- Lu₂Si₂O₇ in Fd3̄m, #227: optB88-vdW calculated energy band gap 5.2 eV [experiment: Lu2Si2O7 (C2/m): optical gap = 7.15 eV (10 K, exciton peak in synchrotron VUV luminescence excitation)]
- WSi5C6 in P3m1: PET-OMAD-S (machine-learned potential) (remark: without LO-TO splitting) top zone-centre optical mode 879 1/cm
- NiCuSn4 in P4/mmm: hybrid DFT (HSE06) (remark: without LO-TO splitting) top zone-centre optical mode 169 1/cm
- NaYSeTe in I212121, +1.6% biaxial strain in the (001) plane, other dimensions held: DFT (r2SCAN) E_strained − E_unstrained 3.932 meV atom⁻¹, average of the two in-plane principal stresses (tension taken as positive) 1.114 GPa
- Sr₂Zn₂GeSn in P6̄m2, #187, on the lattice of Ba2Zn2GeSn: DFT (PBEsol) directionally averaged resistivity–mean free path product 49.16 10⁻¹⁶ Ω m², product of resistivity and electron mean free path in the ab plane 37.09 10⁻¹⁶ Ω m², c-axis resistivity–mean free path product 141.0 10⁻¹⁶ Ω m²
- Cd₃Mg₂Se₅ in R3m, #160: DFT (r2SCAN) static relative permittivity 8
- SnPd₂Au₂Sb in I4mm, #107: SOGGA11 average volume per atom 19 Å3/atom
- CuRu₄Nb₃ in I4/mmm, #139, -1.2% biaxial strain in the (001) plane: DFT (r2SCAN) average volume per atom 15 Å3/atom
- CuNi₄Ti in F4̄3m, #216: HISS average volume per atom 11 Å3/atom
- NaTaF6 in Fm-3m: PBEsol+D3(BJ)-ATM Hill-averaged shear modulus G_H 10.41 GPa, Hill-averaged Young's modulus 27.45 GPa, c11 64.32 GPa, c12 5.63 GPa, c44 4.29 GPa
- Nb₃WC₃ in R3m, #160: MACE-MPA-0 (machine-learned potential) average volume per atom 12 Å3/atom
- TaNb2Ru6Pt3 in C2/m: DFT (PBEsol) average volume per atom 15 Å3/atom
- NaH₂N in P4̄2₁m, #113, -0.5% biaxial strain in the (001) plane: HSE06+D3 (remark: without LO-TO splitting) top zone-centre optical mode 3443 1/cm [experiment: unstrained NaH2N (Fddd): highest zone-centre phonon = 3258 cm⁻¹ (powder, 295 K, Raman spectroscopy)]
- BiIn₂Ni₄Ti₄Sb in I4̄, #82, -1.5% biaxial strain in the (001) plane: HSEsol (remark: without LO-TO splitting) top zone-centre optical mode 290 1/cm
- Pd₃Nb₂ in Immm, #71: DFT-LDA (remark: doubtful: it includes the strain energy of another functional's geometry) formation enthalpy -0.4 eV atom⁻¹
- CoSe in P6₃/mmc, #194: DFT (r2SCAN) (remark: without LO-TO splitting) top zone-centre optical mode 210 1/cm
- Ge₃SeTe₂ in P3m1, #156, +1.2% biaxial strain in the (0001) plane: hybrid DFT (HSE06) calculated energy band gap 0.9 eV
- MgHg4Se5 in R3m: PET-MAD-S 1.6 (machine-learned potential) lowest zone-center optical phonon frequency (negative if imaginary) 17.66 1/cm
- AlBrI₂ in Cm, #8: DFT-LDA average volume per atom 35 Å3/atom
- Al₃InNi₄ in P4/mmm, #123: TPSS (remark: doubtful: it includes the strain energy of another functional's geometry) formation enthalpy -0.5 eV atom⁻¹
- AlWTaTi in P4mm, #99: BEEF-vdW formation enthalpy -0.2 eV atom⁻¹
- NaGaP2Se3S3 in P1: M08-SO calculated E_g^dir 4.619 eV
- SnSrSSe in Pmm2, #25: DFT (PBEsol) Hill-averaged shear modulus G_H 21.99 GPa, Hill-averaged Young's modulus 56.52 GPa, Poisson's ratio (Hill) 0.285, polycrystalline P-wave velocity 3.885 km s⁻¹, transverse sound velocity v_t of the polycrystalline aggregate 2.131 km s⁻¹
- InZn₂ in Cmcm, #63: hybrid DFT (HSE06) average volume per atom 19 Å3/atom